Li₂Zn₃Te₄ in P-43m, +1.6% equibiaxial strain in (111) | PET-MAD-S 1.6 (machine-learned potential) | cell volume per atom: 27 A^3/atom
B1 silver(I) bromide, -1% equibiaxial strain in (111) | DFT-HSE06 | calculated band gap Eg: 2.0 eV [measured: unstrained AgBr (Fm-3m): band gap = 2.5 eV (powder, UV-vis diffuse reflectance)]
Zr₂Rh in I4/mcm | DFT-r2SCAN | lattice constant a: 6.493 Å | unit-cell edge length c: 5.652 Å | density ρ: 7.955 g/cm³ | mean nearest-neighbour (NN) spacing: 2.802 Å | min. Rh–1NN distance: 2.802 Å | maximum first-shell Rh–neighbour separation r_max: 2.826 Å [measured: a = 6.493, c = 5.604 Å (CuAl2 type, quenched from 1000 C)]
IrCo₄ in I4/mmm | MACE-MPA-0 (machine-learned potential) (remark: without LO-TO splitting) | highest optical phonon frequency at Γ: 219 cm^-1
CdAg in Pm-3m | TPSS | cell volume per atom: 19 A^3/atom [measured: volume = 18.46 Å³/atom (diffraction)]
Na (sodium) in Im-3m, pressure: 6 GPa | PET-OMat-S (machine-learned potential) | cell volume per atom: 25 A^3/atom [measured: Na (Im-3m) at ambient pressure: volume = 39.49 Å³/atom (293 K, diffraction)]
HfSnSi2O8 in I-4m2 | MS2 | directionally averaged hole effective mass (harmonic mean): 2.286 m0
LiPOS in P3m1, on the lattice of LiVOS | DFT-r2SCAN | calculated band gap Eg: 0.4 eV
Pt in Fm-3m | DFT-PBE | N(E) within ~0.2 eV of EF: 1.885 states/eV per atom | ⟨vF⟩: 4.119 10⁵ m/s | Voigt–Reuss–Hill shear modulus: 56.74 GPa | VRH Young's modulus: 158.4 GPa | elastic constant C11: 312.8 GPa | elastic constant C12: 222.8 GPa [measured: shear modulus = 63.7 GPa (single crystal, 300 K, inelastic X-ray scattering), Young's modulus = 170 GPa (polycrystal, wire), C11 = 346.7 GPa (single crystal, 300 K), C12 = 250.7 GPa (single crystal, 300 K)]
BaAlSi in P-6m2, -1% equibiaxial strain in (0001) | DFT-r2SCAN | strain component in the direction normal to (0001): 0.514 %
CsGaOSe in Pmm2 | MACE-MPA-0 (machine-learned potential) (remark: without LO-TO splitting) | highest optical phonon frequency at Γ: 384 cm^-1
InAlP₂ in P-4m2 | MACE-MPA-0 (machine-learned potential) | Voigt–Reuss–Hill shear modulus: 39.61 GPa | VRH Young's modulus: 103.1 GPa | elastic constant C11: 151.2 GPa | elastic constant C12: 40.15 GPa | elastic constant C13: 69.75 GPa | elastic constant C33: 120.2 GPa
Mo₂Se₃Te in P3m1, P3m1 configuration, 24% heteroatomic pairs | HSE06@PBE | calculated band gap Eg: 1.1 eV [measured: Mo2Se3Te (alloy, P63/mmc): optical gap = 1.42 eV (1 layer, photoluminescence peak)]
SrAl₂TiO₆ in R32, pressure: 1.5 GPa | rigid-ion Morse (force field) | cell volume per atom: 10 A^3/atom
Ga₃AlAs₄ in R3m, uniaxial [1-100] strain of +4.5%, laterally clamped | DFT-PBEsol | strain-induced change in total energy: 17.58 meV atom⁻¹ | uniaxial stress (tension positive): 5.428 GPa
Al₄ISe₂S in Cm | PET-MAD-S 1.6 (machine-learned potential) | cell volume per atom: 30 A^3/atom
YSc₂Al₃N₆ in C2/m | DFT (LDA) | conduction-band effective mass: 0.35 m0
Ruddlesden–Popper Li₂SrNb₂O₇ in I4/mmm | DFT-r2SCAN | calculated band gap Eg: 2.0 eV
PdPtSe₂S₂, sheet, +2.25% uniaxial strain along the shortest lattice vector | DFT-PBEsol | lowest zone-center optical phonon frequency (negative if imaginary): 93.13 cm^-1
InCu7O4 in P2/m | DFT-PBE (remark: doubtful) | ΔHf: -0.4 eV/atom
C40 tungsten disilicide | DFT (LDA) (remark: without LO-TO splitting) | highest optical phonon frequency at Γ: 421 cm^-1 [measured: WSi2 (I4/mmm): highest zone-centre phonon = 450 cm⁻¹ (film, Raman scattering)]
PbIn₂O₄ in Ama2, +1.5% shear, axes [001] and [010] | DFT-PBEsol | strain-induced change in total energy: 0.141 meV atom⁻¹ | σ_shear: 0.166 GPa
SnZnTe₂, sheet | LAK (remark: doubtful) | electron affinity χ: 4.5 eV
Rb₂KVF₆ in Fm-3m, under uniaxial strain of -3.6% in the [111] direction | DFT-PBE | N(E) within ~0.2 eV of EF: 0.739 states/eV per atom | spin polarization near the Fermi level: 100 % | largest atomic spin magnetic moment: 1.638 μ_B | strain-induced change in total energy: 1.790 meV atom⁻¹ | uniaxial stress (tension positive): -1.076 GPa